Calculated properties

Al1 Cu2 Ga1 O4 (P-3m1, no. 164) by PBEsol → conduction-band effective mass 0.54 mₑ
Se (C2/m, no. 12) by HSE06+D3(BJ) → volume 24.9 A^3/atom; vs experiment: Se (P21/c): volume 29.25 Å³/atom (150 K, diffraction)
Br4 K1 La1 (P4/mmm, no. 123) by LAK → volume 34.7 A^3/atom
As1 Co1 O4 (P2/m, no. 10) by rev-vdW-DF2 → formation enthalpy -1.25 eV/atom
rutile CuF2 (P42/mnm, no. 136) by HSE06 (remark: not the ground state) → calculated band-gap energy 3.90 eV
Co3Ni5 (Pmm2) by HSE06 → calculated band-gap energy 0.00 eV
Ba1 Lu1 O8 P2 (P-3m1, no. 164) by r2SCAN → electronic DOS in a window of about ±0.4 eV centered on the Fermi energy 0.784 states/eV per atom
Co1 Ga2 O6 Sr2 (C2/m, no. 12) by PBEsol → magnetization M 0.27 μB/atom